crystal; space group; system; method; remark; result; expt.
SrPd2GeP; I4mm; -; r2SCAN meta-GGA; -; theoretical energy gap 0.00 eV; -
tetragonal TiCu3; P4/mmm; -; DFT (PBEsol); -; "wavenumber of the lowest-lying optical phonon at the Brillouin zone centre (negative if imaginary) 138.6 cm^-1; ρ_ab (phonon-limited, 300 K) 14.92 μΩ·cm; electron-phonon coupling constant λ 0.502; electronic mean free path at T = 300 K 5.793 nm"; -
Na2Bi2O2SSe; P4mm; +1.5% uniaxial strain along [001]; PET-OMAD-S+D3(BJ) (machine-learned potential); -; "strain energy 0.935 meV/atom; uniaxial stress (+ tensile, − compressive) 1.118 GPa"; -
CGe5Si2; Pmm2; -; HSE06 hybrid DFT; -; theoretical energy gap 0.00 eV; -
cubic IrRh3; Pm-3m; -; DFT (PBEsol); -; "DOS near E_F (about ±0.2 eV) 1.228 states/eV per atom; average v_F 5.018 10⁵ m/s; intraband plasma frequency ω_p (isotropic average) 9.506 eV; (ρλ)_avg over directions 3.616 10⁻¹⁶ Ω m²"; -
monoclinic Ba2LiMgAu4Zn4; C2/m; -; HISS; -; theoretical energy gap 0.00 eV; -
1T-niobium ditelluride; P-3m1; -1% strain applied along the [1-100] axis; rev-vdW-DF2; -; volume per atom 27.7 Å³/atom; unstrained NbTe2 (C2/m): volume 26.20 Å³/atom (diffraction)
orthorhombic Sr2Ag2AsPO8; Amm2; -; r2SCAN meta-GGA; -; "average high-frequency dielectric constant 3.294; long-wavelength refractive index n_∞ averaged over polarisation directions 1.815"; -
tetragonal hydrogen (H); I4/mmm; at 1 GPa; rVV10; doubtful: two programs disagree under rVV10; wavenumber of the lowest-lying optical phonon at the Brillouin zone centre (negative if imaginary) 222.0 cm^-1; -
tetragonal Ag2Au; I4/mmm; under biaxial strain of +3% in the (001) plane; DFT (PBEsol); doubtful; strain energy 5.964 meV/atom; -
tetragonal SrYSi; I4/mmm; -; PET-OMAD-S (machine-learned potential); -; wavenumber of the lowest-lying optical phonon at the Brillouin zone centre (negative if imaginary) 63.73 cm^-1; -
hexagonal TiMoSe2Te2; P-6m2; -; rVV10; -; volume per atom 24.5 Å³/atom; -
trigonal WSn2SSe5; P3m1; -; DFT-LDA; -; DOS near E_F (about ±0.2 eV) 0.200 states/eV per atom; -
HfMoB4; Immm; -; r2SCAN meta-GGA; -; ΔH_f -0.69 eV/atom; -
half-Heusler LiAlSn; -; -; B3LYP; -; theoretical energy gap 1.15 eV; -
monoclinic IrAl3; P2/c; -; OFR2; -; DOS near E_F (about ±0.2 eV) 0.287 states/eV per atom; -